DFT-PBEsol gives PtCoAl [P63/mmc] a net magnetic moment μ of 0.27 μB/atom.

DFT-r2SCAN predicts that ZrMoSi [Pnma] (biaxially strained by +1% in the (100) plane) has a near-Fermi-level density of states (DOS, window half-width ≈ 0.4 eV) of 0.441 states/eV per atom, a ΔE vs. the undeformed cell of 3.197 meV/atom and a mean in-plane normal stress in the tension-positive convention of 3.085 GPa.

B3LYP gives Ag<sub>5</sub>PO<sub>4</sub>F<sub>2</sub> [Amm2] ([100] axis strained uniaxially by +3%) a calculated band gap E<sub>g</sub> of 1.97 eV.

rSCAN gives TaNiGa [F-43m] (remark: doubtful: it includes the strain energy of another functional's geometry) a ΔE<sub>f</sub> of -0.39 eV per atom.

MACE-MPA-0+D3(BJ) (machine-learned potential) gives C22H18N4O6S2 [P21/c] (+0.5% uniaxial strain along [100]) a ΔE vs. the undeformed cell of 0.037 meV/atom and a uniaxial stress (tension positive) of 0.213 GPa.

DFT-HSE06 predicts that RbBrF<sub>2</sub> [R-3m] has a ΔE<sub>f</sub> of -1.83 eV per atom.

DFT-PBEsol gives FeSi-type RuGe a ΔE<sub>f</sub> of -0.33 eV per atom.

DFT-HSE06 predicts that bismuth titanate [I4/mmm] (under 7.5 GPa) has an Im(ñ) at 589 nm of 0.000.

rev-vdW-DF2 predicts that Mo<sub>2</sub>Ta<sub>2</sub>S<sub>5</sub>Se<sub>3</sub> [P3m1] (under 3 GPa) has a mean atomic volume of 18.2 Å3/atom.

Experiment gives SiI4 (Pa-3) a volume of 42.98 Å³/atom (diffraction). rev-vdW-DF2 gives silicon tetraiodide [I-42m] a mean atomic volume of 43.0 Å3/atom.

DFT-PBEsol gives Sc<sub>2</sub>GeSe<sub>4</sub> [Fd-3m] (remark: without LO-TO splitting) a highest-frequency Γ mode without LO–TO splitting of 274 cm^-1.

DFT-r2SCAN gives CuGa<sub>2</sub>Te<sub>4</sub> [I-42m] (I-42m before relaxation) a ΔE<sub>f</sub> of -0.31 eV per atom.

HSE06+D3(BJ) predicts that NdOI [P4/nmm] has a calculated band gap E<sub>g</sub> of 3.45 eV.

DFT-HSE06 gives CaCuAsF [P4/nmm] (at the lattice parameters of SrCuAsF) a near-Fermi-level density of states (DOS, window half-width ≈ 0.2 eV) of 0.328 states/eV per atom.

DFT-r2SCAN predicts that Al<sub>5</sub>MoRh<sub>4</sub> [P4/mmm] has a mean atomic volume of 13.6 Å3/atom.

SCAN+rVV10 gives In<sub>2</sub>Au<sub>4</sub>SbP [I4/mmm] a ΔE<sub>f</sub> of -0.09 eV per atom.

DFT-PBEsol gives CaHgPH [R-3m] a bulk modulus of 58 GPa.

DFT-HSE06 predicts that silver gallium telluride [I-42d] (biaxially strained by +1.5% in the (001) plane) has a CBM effective mass of 0.10 mₑ.

r2SCAN+D3(BJ) gives C<sub>6</sub>H<sub>4</sub>ClNO [P2<sub>1</sub>] (under 1.5 GPa) (remark: doubtful) a b of 3.680 Å.

PBEsol+DMFT gives Zr<sub>2</sub>CrWTa<sub>4</sub>C<sub>8</sub> [P-1] (biaxially strained by -3% in the (001) plane) a largest long-lived d-shell local moment in the paramagnetic state of 1.205 μ_B, a highest instantaneous on-site magnetic moment of the d electrons of 2.223 μ_B and a quasiparticle mass enhancement of 1.752.

HSE06+D3(BJ) predicts that HfTiSe<sub>2</sub>Te<sub>2</sub> [P-3m1] (remark: doubtful: it includes the strain energy of another functional's geometry) has a ΔE<sub>f</sub> of -1.07 eV per atom.

OFR2 gives Ta<sub>4</sub>IrZn<sub>3</sub> [Pmmm] a near-Fermi-level density of states (DOS, window half-width ≈ 0.2 eV) of 0.487 states/eV per atom.

MS2 gives HfIrSi [P-62m] a near-Fermi-level density of states (DOS, window half-width ≈ 0.2 eV) of 0.444 states/eV per atom.

In the lab, CoGa (Pm-3m) shows a volume of 11.92 Å³/atom (diffraction). DFT-r2SCAN predicts that B2 CoGa has a mean atomic volume of 11.5 Å3/atom.

DFT-HSE06 predicts that Ru<sub>2</sub>AgCu<sub>3</sub> [Amm2] ([001] axis strained uniaxially by -1.5%) has a calculated band gap E<sub>g</sub> of 0.00 eV.

SCAN+rVV10 gives Sc<sub>3</sub>Pt<sub>2</sub>Ga [Immm] (remark: doubtful: it includes the strain energy of another functional's geometry) a ΔE<sub>f</sub> of -1.26 eV per atom.

When unstrained InN (wurtzite, P63mc) is measured, the band gap is 0.7 eV (298 K, approximate). optPBE-vdW predicts that wurtzite indium nitride (strained +1.12% in shear between [1-100] and [11-20]) has a calculated band gap E<sub>g</sub> of 0.00 eV.

HSE06+D3 predicts that C<sub>16</sub>H<sub>2</sub>Br<sub>2</sub>F<sub>10</sub>N<sub>4</sub> [P-1] (under 4 GPa) has a calculated smallest direct gap of 2.627 eV and a hole effective mass m<sub>h</sub>* harmonically averaged over directions of 1.982 mₑ.

HSE03 predicts that iron antimonate [I4<sub>1</sub>md] has a calculated smallest direct gap of 2.875 eV and a highest spin moment of any atom of 4.165 μ_B.

DFT-r2SCAN predicts that Zr4PdPt3Ge4 [Pm] has a spectral reflectance at 589 nm of 51.13 %, a refractive index at a wavelength of 589 nm of 3.749, an Im(ñ) at 589 nm of 2.852, a refractive index at a wavelength of 193 nm of 1.959 and an Im(ñ) at 193 nm of 2.157.

MACE-MPA-0 (machine-learned potential) gives CaNiGa6 [P4/mmm] (remark: without LO-TO splitting) a highest-frequency Γ mode without LO–TO splitting of 244 cm^-1.

DFT-r2SCAN gives CdAl4Sb4Se [R3m] (+1.2% uniaxial strain along [11-20]) a hole effective mass m<sub>h</sub>* harmonically averaged over directions of 0.227 mₑ, a ΔE vs. the undeformed cell of 0.981 meV/atom and a uniaxial stress (tension positive) of 0.906 GPa.